magnesium-doped GaN with a dopant concentration of 10^15.3 cm⁻³, annealed at 1050 °C after growth at 1050 °C, an anion share of 1 and a hydrogen partial pressure of 10^0 bar
functional: our DFT code (r2SCAN)
remark: hydrogen from H2 or its compound with the anion, whichever gives it the lower chemical potential
EF (T = 300 K): 0.282 eV
acceptor level measured from the valence-band edge: 0.218 eV

Nb-Rh-Bi compound Nb3Rh2Bi2 (P4/mmm, tetragonal)
functional: r2SCAN+rVV10
net magnetic moment μ: 0.00 Bohr magnetons per atom

Ca3SbN (Pm-3m)
functional: r2SCAN+rVV10
average volume per atom: 22.5 Å³ per atom
measured: volume = 22.87 Å³/atom (diffraction)

ScSbTe (Cmcm)
functional: DFT (PBE)
density ρ: 5.35 g cm⁻³
signed distance to the hull of all other phases (positive above): 151 meV per atom
cohesive energy of the solid: 3.82 eV per atom
DOS at the Fermi level: 0.17 per eV per atom

Cu5Ga3S7 (P1)
functional: DFT (r2SCAN)
net magnetic moment μ: 0.00 Bohr magnetons per atom

barium osmium silicide BaOs2Si2 (I4/mmm, tetragonal)
functional: DFT (PBE)
average volume per atom: 20.5 Å³ per atom

Ho-Ir-Ga compound Ho3Ir3Ga8 (Immm, orthorhombic), (013) face
functional: DFT (r2SCAN)
γ_surf: 1.45 J m⁻²

Sc-Ir-Bi compound ScIrBi (F-43m, cubic)
functional: DFT (PBE)
calculated band-gap energy: 0.00 eV

lanthanum copper gallium silicide La2CuGaSi (Cmcm, orthorhombic)
functional: DFT (r2SCAN)
spin polarization P of the electric current (P < 0 for minority spin): 0.0 %

CuI grown at 290 °C and anion share 1 with Li and Cd doping concentrations of 10^15.1 and 10^15 cm⁻³
functional: VASP (PBEsol with hybrid band edges)
log₁₀ of the hole density in cm⁻³: 19.31
acceptor level measured from the valence-band edge: 0.150 eV
log10 of the number of compensating elementary charges per cm³: 17.29
log₁₀ of the solubility C_sol in cm⁻³: 21.35
supersaturation Δμ: -0.537 eV

AcPaO4 (Cmc21), (100) surface
functional: r2SCAN+rVV10
valence band maximum below the vacuum level: 4.56 eV

calcium thorium scandium silicide CaThSc2Si2 (P4/nmm, tetragonal)
functional: DFT (r2SCAN)
remark: the magnetic order is undecided
largest local moment: 0.09 Bohr magnetons
magnetic polarization J: 0.02 T
absolute spin polarisation at the Fermi level: 27 %
energy by which FM order is favored over the best competing order: 0.7 meV per magnetic atom